| crystal | symmetry | case | method | remark | result | experimental value |
|---|---|---|---|---|---|---|
| Cu | - | - | optB88-vdW | - | compression modulus 154 GPa | bulk modulus 137.1 GPa (300 K, ultrasonic pulse-echo) |
| OsTeSe | Pmn2₁, #31 | - | DFT (PBEsol) | - | calculated band gap 0.54 eV | - |
| In2Ga2AlSb5 | R3m | -0.75% biaxial strain in the (0001) plane | HSE03 | - | calculated band gap 0.00 eV | - |
| CoNiSi₄ | P4/mmm, #123 | [001] axis strained uniaxially by -1% | GFN1-xTB (tight binding) | - | lowest optical phonon frequency at Γ (imaginary shown as negative) -47.65 cm-1 | - |
| cubic double perovskite Ba₂YNbO₆ | - | +2% biaxial strain parallel to (111) | DFT-LDA | doubtful: the result may have an error that comes from the set-up or the analysis | hole eff. mass (directional harmonic avg.) 1.441 mₑ | - |
| BiPSeTe2 | - | sheet | HSE03 | doubtful | CBM depth below vacuum 4.44 eV | - |
| bayerite H₃AlO₃ | - | - | HSE06@PBE | - | calculated lowest direct bandgap 7.463 eV | - |
| BaAg₂SnS₄ | I222, #23 | - | revPBE | - | hole eff. mass (directional harmonic avg.) 0.493 mₑ | - |
| PdAuSn₈ | C222, #21 | +1.6% biaxial strain parallel to (010) | DFT (PBEsol) | doubtful | strain energy 3.642 meV/atom | - |
| FeCoNi₂B₂ | Fmm2, #42 | - | DFT (PBE) | - | DOS within ~0.2 eV of EF 0.894 states/eV per atom; spin polarization around the Fermi energy -38.50 %; maximum site-projected spin moment 2.092 μ_B | - |
| RhCo | Cmmm | - | PET-OMat-S (machine-learned potential) | - | V/N 13.1 A^3/atom | - |
| LaNiPS | P4/nmm, #129 | - | MACE-MPA-0 (machine-learned potential) | doubtful: it relaxed to a cell whose proportions differ from the given one's by over 8%; without LO-TO splitting | highest-frequency Γ mode without LO–TO splitting 314 cm-1 | - |
| Ag4SeTe | Pc | at 0.5 GPa | HSE06@PBE | doubtful: the k-points may have missed a band edge, or a crossing of bands | calculated band gap 0.23 eV | - |
| HfZr₂TiO₈ | C222, #21 | +1.6% strain along [001], no Poisson relaxation | r2SCAN meta-GGA | without LO-TO splitting | highest-frequency Γ mode without LO–TO splitting 799 cm-1 | - |
| Nb₂Ti₂CN₃ | Cmmm, #65 | - | DFT (PBEsol) | - | enthalpy of formation -1.40 eV per atom | - |
| Hg₂PbP₂ | P4̄m2, #115 | - | DFT (PBE) | - | c33 88.98 GPa; c44 9.16 GPa | - |
| LaScAl₂O₆ | Imm2, #44 | - | DFT (PBEsol) | without LO-TO splitting | highest-frequency Γ mode without LO–TO splitting 748 cm-1 | - |
| Fe₂Pt₃Ni₃ | P4mm, #99 | - | EAM (force field) | - | V/N 12.2 A^3/atom | - |
| KCuO | P4/mmm, #123 | - | MACE-MPA-0 (machine-learned potential) | - | θD from elastic constants 293.4 K | - |
| In₃P₂As | Pmm2, #25 | -2% biaxial strain parallel to (001) | DFT (PBEsol) | - | calculated lowest direct bandgap 0.205 eV | - |
| CaTiSiO5 | C2/c | - | DFT (PBEsol) | - | calculated band gap 3.06 eV | - |
| Al₄P₃As | Cm, #8 | - | GFN1-xTB (tight binding) | - | compression modulus 69 GPa | - |
| Fe₈Co₅Pd₃ | Cmm2, #35 | +1.5% biaxial strain parallel to (001) | DFT (PBE) | - | distance from Fe to its farthest first-shell neighbor 3.039 Å; relative change in the (001) interplanar spacing -1.375 % | - |
| Co₃Pt₂Pd | P4/mmm, #123 | - | DFT (PBE) | - | magnetic moment 1.11 μ_B/atom | - |